Simulation summary

With vdW-DF-cx, we obtain for NiZn2Si in I-4m2, no. 119 (lattice fixed to that of NiCu2Si) a density of states within about 0.2 eV of the Fermi energy of 0.436 states/eV per atom, an average Fermi velocity of 5.614 10⁵ m/s and a maximum local spin moment of 0.000 μ_B.
With DFT (r2SCAN), we obtain for In7N3Sb4 in R3, no. 146 (under 6 GPa) a density of states within about 0.4 eV of the Fermi energy of 0.182 states/eV per atom.
When unstrained GaP (F-43m) is measured, the refractive index is 3.3 (at 1-2 THz). When unstrained GaP (zincblende, F-43m) is measured, the electronic permittivity is 9.07 (300 K). With DFT (r2SCAN), we obtain for wurtzite GaP in P63mc, no. 186 ((11-20) biaxial strain, ε = +0.5%) a lowest q = 0 optical phonon frequency ν_opt (minus sign if imaginary) of 82.52 cm-1, a mean electronic dielectric constant ε_∞ of 9.228 and a n_∞ (orientational average) of 3.038.
Calculations on Al2BiSbTe4 in P2/m, no. 10 (under 3 GPa) with HSEsol (remark: without LO-TO splitting) yield a highest Γ-point phonon frequency of 277 cm-1.
With PET-OMAD-S (machine-learned potential), we obtain for ordered Cd0.75Hg0.25Te in P-4m2, no. 115 a stiffness matrix element C44 of 18.36 GPa, a VRH Poisson's ratio of 0.359, an isotropic aggregate V_P of 2.992 km/s, an aggregate shear-wave velocity V_S of 1.404 km/s and a Θ_D (elastic) of 144.7 K.
In the lab, CaMoO4 (I41/a) shows a band gap of 3.87 eV (powder, optical band gap). Calculations on CaMoO4 in Cmcm with MN12-SX yield a computed energy band gap of 5.51 eV.
With rSCAN, we obtain for ZrNbN2 in Pmmn, no. 59 a density of states within about 0.2 eV of the Fermi energy of 0.401 states/eV per atom.
Calculations on ScTiInAl in I4/mmm, no. 139 with DFT (r2SCAN) yield an E_form of -0.44 eV atom⁻¹.